{"compound": "IrTeCl", "space_group": "C2/m", "system": "start: r²SCAN", "method": "G₀W₀@r²SCAN", "minimum direct gap from r²SCAN-based G₀W₀ [eV]": 1.69, "Eg,dir − Eg (G0W0 on r2SCAN) [eV]": 0.04}
{"compound": "La4PdO7", "space_group": "C2/m", "method": "G₀W₀@r²SCAN", "minimum direct gap from r²SCAN-based G₀W₀ [eV]": 2.57, "Eg,dir − Eg (G0W0 on r2SCAN) [eV]": 0.46}
{"compound": "CsTaCl6", "space_group": "F-43m", "system": "start: r²SCAN", "method": "G₀W₀@r²SCAN", "minimum direct gap from r²SCAN-based G₀W₀ [eV]": 5.63, "Eg,dir − Eg (G0W0 on r2SCAN) [eV]": 0.00}
{"compound": "CsCaCl3", "space_group": "R-3c", "method": "G₀W₀@r²SCAN", "minimum direct gap from r²SCAN-based G₀W₀ [eV]": 8.56, "Eg,dir − Eg (G0W0 on r2SCAN) [eV]": 0.00}
{"compound": "Cd₃SeO₆", "space_group": "R3, No. 146", "system": "start: r²SCAN", "method": "G₀W₀@r²SCAN", "minimum direct gap from r²SCAN-based G₀W₀ [eV]": 2.07, "Eg,dir − Eg (G0W0 on r2SCAN) [eV]": 0.05}
{"compound": "Li₂SnN₂", "space_group": "P-3m1, No. 164", "system": "start: r²SCAN", "method": "G₀W₀@r²SCAN", "minimum direct gap from r²SCAN-based G₀W₀ [eV]": 3.69, "Eg,dir − Eg (G0W0 on r2SCAN) [eV]": 0.27}
{"compound": "AgHg2AuO4", "space_group": "P-1", "system": "start: r²SCAN", "method": "G₀W₀@r²SCAN", "minimum direct gap from r²SCAN-based G₀W₀ [eV]": 1.72, "Eg,dir − Eg (G0W0 on r2SCAN) [eV]": 0.00}
{"compound": "Si₂O₃ClF", "space_group": "P3, No. 143", "system": "start: r²SCAN", "method": "G₀W₀@r²SCAN", "minimum direct gap from r²SCAN-based G₀W₀ [eV]": 10.09, "Eg,dir − Eg (G0W0 on r2SCAN) [eV]": 0.07}
{"compound": "GeSi₂O₆", "space_group": "I-42m, No. 121", "method": "G₀W₀@r²SCAN", "minimum direct gap from r²SCAN-based G₀W₀ [eV]": 9.25, "Eg,dir − Eg (G0W0 on r2SCAN) [eV]": 0.09}
{"compound": "Sr2LuNbO6", "space_group": "P21/c", "method": "G₀W₀@r²SCAN", "minimum direct gap from r²SCAN-based G₀W₀ [eV]": 5.40, "Eg,dir − Eg (G0W0 on r2SCAN) [eV]": 0.09}
{"compound": "Ga₄B₉N₉S₄", "space_group": "R-3m, No. 166", "system": "start: r²SCAN", "method": "G₀W₀@r²SCAN", "minimum direct gap from r²SCAN-based G₀W₀ [eV]": 3.05, "Eg,dir − Eg (G0W0 on r2SCAN) [eV]": 0.09}
{"compound": "LuHf2TaO8", "space_group": "P2", "method": "G₀W₀@r²SCAN", "minimum direct gap from r²SCAN-based G₀W₀ [eV]": 6.07, "Eg,dir − Eg (G0W0 on r2SCAN) [eV]": 0.01}
{"compound": "CdMoTeO₆ (cadmium telluromolybdate)", "space_group": "P-42₁m, No. 113", "system": "start: r²SCAN", "method": "G₀W₀@r²SCAN", "minimum direct gap from r²SCAN-based G₀W₀ [eV]": 5.13, "Eg,dir − Eg (G0W0 on r2SCAN) [eV]": 0.06, "experimental value": "band gap = 3.59 eV (tetragonal)"}
{"compound": "Bi₂S₁₁", "space_group": "Pmn2₁, No. 31", "system": "start: r²SCAN", "method": "G₀W₀@r²SCAN", "minimum direct gap from r²SCAN-based G₀W₀ [eV]": 2.69, "Eg,dir − Eg (G0W0 on r2SCAN) [eV]": 0.15}
{"compound": "Er₂ZrS₅", "space_group": "Pnma, No. 62", "method": "G₀W₀@r²SCAN", "remark": "4f levels left out", "minimum direct gap from r²SCAN-based G₀W₀ [eV]": 2.39, "Eg,dir − Eg (G0W0 on r2SCAN) [eV]": 0.00}
{"compound": "ZnSi₂S₅", "space_group": "C222, No. 21", "method": "G₀W₀@r²SCAN", "minimum direct gap from r²SCAN-based G₀W₀ [eV]": 4.55, "Eg,dir − Eg (G0W0 on r2SCAN) [eV]": 0.26}
{"compound": "LiBePO₄ (lithium beryllium phosphate)", "space_group": "P2₁/c, No. 14", "method": "G₀W₀@r²SCAN", "minimum direct gap from r²SCAN-based G₀W₀ [eV]": 10.13, "Eg,dir − Eg (G0W0 on r2SCAN) [eV]": 0.00}
{"compound": "AgSbP2Se6", "space_group": "P-31c", "system": "start: r²SCAN", "method": "G₀W₀@r²SCAN", "minimum direct gap from r²SCAN-based G₀W₀ [eV]": 1.91, "Eg,dir − Eg (G0W0 on r2SCAN) [eV]": 0.10}
{"compound": "NaBiO2", "space_group": "C2/c", "system": "start: r²SCAN", "method": "G₀W₀@r²SCAN", "minimum direct gap from r²SCAN-based G₀W₀ [eV]": 2.51, "Eg,dir − Eg (G0W0 on r2SCAN) [eV]": 0.00}
{"compound": "NaAg₃S₂", "space_group": "Fd-3m, No. 227", "system": "start: r²SCAN", "method": "G₀W₀@r²SCAN", "minimum direct gap from r²SCAN-based G₀W₀ [eV]": 2.11, "Eg,dir − Eg (G0W0 on r2SCAN) [eV]": 0.00}
{"compound": "cristobalite-like boron phosphate", "system": "start: r²SCAN", "method": "G₀W₀@r²SCAN", "minimum direct gap from r²SCAN-based G₀W₀ [eV]": 11.51, "Eg,dir − Eg (G0W0 on r2SCAN) [eV]": 0.26}
{"compound": "K₂ZrO₃ (potassium zirconate)", "space_group": "C2/m, No. 12", "system": "start: r²SCAN", "method": "G₀W₀@r²SCAN", "minimum direct gap from r²SCAN-based G₀W₀ [eV]": 6.49, "Eg,dir − Eg (G0W0 on r2SCAN) [eV]": 0.00}
{"compound": "pseudowollastonite-type SrGeO3", "space_group": "C2/c", "method": "G₀W₀@r²SCAN", "minimum direct gap from r²SCAN-based G₀W₀ [eV]": 6.48, "Eg,dir − Eg (G0W0 on r2SCAN) [eV]": 0.06, "experimental value": "SrGeO3 (cubic perovskite, Pm-3m): smallest direct gap = 3.5 eV"}
{"compound": "ErNbO₄ (erbium niobate)", "space_group": "C2/c, No. 15", "method": "G₀W₀@r²SCAN", "remark": "4f levels left out", "minimum direct gap from r²SCAN-based G₀W₀ [eV]": 5.91, "Eg,dir − Eg (G0W0 on r2SCAN) [eV]": 0.15}